Simulation summary

SiO$_{2}$ in R32, no. 155 by PBEsol → volume 16.1 Å^3/atom [experimental value: SiO2 (P3221): volume 12.55 Å³/atom (diffraction)]